Calculated properties

Task: estimate the PBE+D3(BJ) result for AlB₇N₈ (Pmm2).
Answer: mean atomic volume 9.7 A^3/atom

Task: estimate the GGA-PBE result for cubic InN (biaxial ε∥ = +3%, (111) plane).
Answer: mean atomic volume 16.7 A^3/atom
In the lab, unstrained InN (P63mc) shows a volume of 15.39 Å³/atom (diffraction).

Q: What does LDA give for SnO (Pmn2₁) (remark: doubtful: it includes the strain energy of another functional's geometry)?
A: The heat of formation is -1.39 eV atom⁻¹.
Experimentally, SnO (P4/nmm) has a formation enthalpy of -280.7 kJ/mol, or -1.455 eV/atom (298 K).

Task: estimate the optB88-vdW result for SiGe (Pmma).
Answer: calculated Eg 0.30 eV
In the lab, Si0.5Ge0.5 (alloy, amorphous) shows an optical gap of 1.43 eV (film, hydrogenated a-Si,Ge:H, about 50 at.% Ge, magnetron sputtered, Tauc plot).

Task: estimate the GGA-PBEsol result for NiPtZr₂ (Amm2) (biaxial ε∥ = +0.75%, (001) plane).
Answer: maximum first-shell Ni–neighbour separation r_max 2.887 Å and strain along the (001) plane normal -0.734 %

Q: What does GGA-PBEsol give for ilmenite SnMgO₃ (biaxial ε∥ = -1%, (0001) plane)?
A: The mean atomic volume is 11.2 A^3/atom.

Q: What does GGA-PBEsol give for Al₄GaSb₅ (Imm2)?
A: The mean atomic volume is 29.2 A^3/atom.

Task: estimate the GGA-PBEsol result for TiO₂ (P4₂/nmc).
Answer: lowest ω_opt(Γ) (< 0 if imaginary) -101.9 cm-1, average high-frequency dielectric constant 8.085, n∞ (orientational average) 2.843 and ne − no -0.447
As measured, TiO2 (anatase, I41/amd) has a refractive index of 2.55 (in air). As measured, TiO2 (rutile, P42/mnm) has an electronic permittivity of 7.3 (square of refractive index) and a size of the birefringence of 0.287 (visible).